Computed values

Compound & Symmetry & experimental value & Theory & Result \\
\hline
Cs$_2$AgRhCl$_6$ & Fm$\bar{3}$m & - & r2SCAN+rVV10 & conduction-band effective mass 0.47 m_0 \\
LuBiWO$_6$ & P$\bar{1}$ & - & DFT-HSE06 & calculated electronic band gap 3.8 eV \\
LiMnCr3S6 & C2 & - & DFT-r2SCAN & mass density 3.61 g/cm³; energy above the convex hull of competing phases 34 meV atom⁻¹; cohesive energy 4.14 eV atom⁻¹ \\
rock-salt lanthanum monotelluride & - & formation enthalpy -279.2 kJ/mol (298 K, Knudsen effusion mass spectrometry) & DFT-PBE & formation energy per atom -1.6 eV atom⁻¹ \\
yavapaiite-type BaMo(PO$_4$)$_2$ & - & - & DFT-HSE06 & calculated electronic band gap 1.7 eV \\
Ca$_2$PtGe$_3$ & P6/mmm & - & DFT-r2SCAN & mass density 6.25 g/cm³; energy above the convex hull of competing phases -40 meV atom⁻¹; cohesive energy 4.40 eV atom⁻¹; density of states at the Fermi level 0.23 per eV per atom \\
MgCr$_2$B$_6$ & Immm & - & DFT-r2SCAN & formation energy per atom -0.2 eV atom⁻¹ \\
LuNi$_4$Sn & F$\bar{4}$3m & - & DFT-PBE & magnetization M 0.0 μ_B/atom \\
NbOs$_2$ & P6$_3$/mmc & - & DFT-r2SCAN & magnetization M 0.0 μ_B/atom \\
FeNbCl$_6$ & C2 & - & r2SCANh & r²SCANh bandgap E$_g$ 1.36 eV; difference between the direct and fundamental band gaps (r2SCANh) 0.06 eV \\
Rb6AuO2I & Fm-3m & - & DFT-r2SCAN & formation energy per atom -1.1 eV atom⁻¹ \\
CsLa2Br4Cl & P4/mbm & - & HSE06+D3 & formation energy per atom -2.1 eV atom⁻¹ \\
La$_3$Pt$_3$Bi$_4$ & I$\bar{4}$3d & - & a Pourbaix diagram (r2SCAN+rVV10, with tabulated energies of ions and oxides) & max. dissolved or volatilized atom fraction (O and H not counted, pH 7, E = −0.7 to 0.7 V) 70 %; volume ratio of oxygen-containing solid products to the parent phase at its least stable potential between −0.7 and 0.7 V at pH 7 0.0; max. ΔG$_{pbx}$ (pH 7, −0.7 to 0.7 V) 1.86 eV atom⁻¹ \\
Mn$_2$ZnAl$_2$P$_4$ & P3m1 & - & r2SCAN+rVV10 & mass density 3.42 g/cm³; cohesive energy 3.88 eV atom⁻¹ \\
Cs2AuCl & P4/mmm & - & r2SCAN+rVV10 & volume 36 Å3/atom \\
Na$_5$Li(O$_2$)$_3$ & P$\bar{6}$2m & - & DFT-r2SCAN & formation energy per atom -1.2 eV atom⁻¹ \\